Computed values

bct Sn (space group I4/mmm), biaxially strained by -2.4% in the (110) plane by r²SCAN → a 3.556 Å, unit-cell edge length c 4.273 Å, mass density 7.310 g/cm3, average nearest-neighbor distance 3.240 Å, shortest Sn–neighbor distance in the first coordination shell 3.240 Å, longest Sn bond length in the first coordination shell 3.556 Å [experiment: unstrained Sn (I4/mmm): a = 3.182, c = 5.831 Å (diffraction); unstrained Sn (phase not stated): density = 7.3 g/cm³ (293 K, higher of two allotrope values)]